DFT results

According to HSE06+D3(BJ), C4H10O [P1] (remark: doubtful: the cell isn't fully relaxed) has a computed electronic band gap of 7.52 eV.
At the LDA (VWN) level, CePt4In [F-43m] (+2% biaxial strain in the (001) plane) shows a computed electronic band gap of 0.00 eV. In the lab, unstrained CePt4In (cubic, F-43m) shows a band gap of 0 eV (a metal, no gap).
According to HSE06, TiAgSi2 [P4/nmm] (fixed HfAgSi2 cell) has a computed electronic band gap of 0.00 eV.
At the HSE06+D3 level, tetradymite-type Sb2SeTe2 [R-3m] shows a computed electronic band gap of 0.27 eV. In experiments on it, the band gap is 0.34 eV (296 K, optical transmission).
According to HSE12, Ni6Ag2SnPb11 [Pm] has a computed electronic band gap of 0.00 eV.
According to HSE06, Ti2GeAs3 [P-4m2] has a computed electronic band gap of 0.00 eV.
At the TM level, Fe3Au5CoNi [Pm] shows a computed electronic band gap of 0.00 eV.
At the LDA level, Sr2CoH5 [I4mm] shows a computed electronic band gap of 0.39 eV.
At the HSE06 level, CrPd5Te [P4/mmm] (at 4 GPa) shows a computed electronic band gap of 0.00 eV.
According to HISS, V2Au [C2/m] ((100) plane strained biaxially by +1%) has a computed electronic band gap of 0.00 eV.
According to HSE06, VTi2Si3C6 [P3m1] (-2% uniaxial strain along [11-20]) has a computed electronic band gap of 0.00 eV.
According to r²SCAN+D3(BJ), Hf3S5Se [Cm] ([010], [100] shear strain component = +2.25%) has a computed electronic band gap of 1.23 eV. In the lab, unstrained Hf3S5Se (alloy, P-3m1) shows a band gap of 1.73 eV (300 K, optical absorption edge).
At the HSE06 level, MgCdZnHgTe4 [Pmm2] (under uniaxial strain of +2% in the [010] direction, other dimensions fixed) shows a computed electronic band gap of 1.39 eV.
At the HSE06 level, BaCaMnO4 [I4mm] (under uniaxial strain of +1.5% in the [001] direction, other dimensions fixed) shows a computed electronic band gap of 2.16 eV.
At the HSE06 level, RuCo3Ge3Si [R3] shows a computed electronic band gap of 0.00 eV.
According to PBEsol+DMFT, H-phase Ti2AlC (-3% [1-100] uniaxial strain) has a computed electronic band gap of 0.00 eV. Measurements on unstrained Ti2AlC (MAX phase, P63/mmc) find a band gap of 0 eV (a metal, no gap).
According to HSE06+D3(BJ), C4H5N3O5 [P-1] ((001) plane strained biaxially by -3.6%) has a computed electronic band gap of 3.88 eV.
According to PBEsol+D3, In7N3Sb2As2 [P1] (at 2 GPa) has a computed electronic band gap of 0.00 eV.
At the vdW-DF level, MoPt3 [Pmmn] shows a computed electronic band gap of 0.00 eV.
According to HSE06, rubidium(I) oxide [I41/amd] has a computed electronic band gap of 0.76 eV.
According to DD-r²SCANH, C8H6I4 [P-1] (at 3 GPa) has a computed electronic band gap of 3.52 eV.
At the PBE0 level, SrPbW2O8 [I-4] shows a computed electronic band gap of 5.67 eV.
At the r²SCAN-L level, Sc2Ti2BiSb [I4mm] shows a computed electronic band gap of 0.00 eV.
According to GW (G₀W₀@r²SCAN), PF3 [Ama2] (+1.5% biaxial strain in the (100) plane) has a computed electronic band gap of 10.36 eV.
According to PBEsol+D3(BJ), Ga2TeS [R3m] (-2% [1-100] uniaxial strain) has a computed electronic band gap of 0.38 eV.
At the CAM-B3LYP level, SrCuSCl [P4/nmm] shows a computed electronic band gap of 5.20 eV.
According to PBEsol+DMFT, VZrCN [P4mm] (fixed TiZrCN cell) has a computed electronic band gap of 0.00 eV.
At the TM level, C4H16Cl4FeN2 [P21/c] shows a computed electronic band gap of 0.57 eV.
According to rMS-RPBEl, SrSi6 [P4/mmm] has a computed electronic band gap of 0.00 eV.
According to HSE06, LaPt5As [P4/mmm] has a computed electronic band gap of 0.00 eV.
At the HSE06+D3(BJ) level, C4H6 [C2/m] shows a computed electronic band gap of 6.07 eV.
According to r2SCAN, Fe2AlGe [P4/mmm] (ordered P4/mmm structure with 67% unlike-atom pairs) has a computed electronic band gap of 0.00 eV.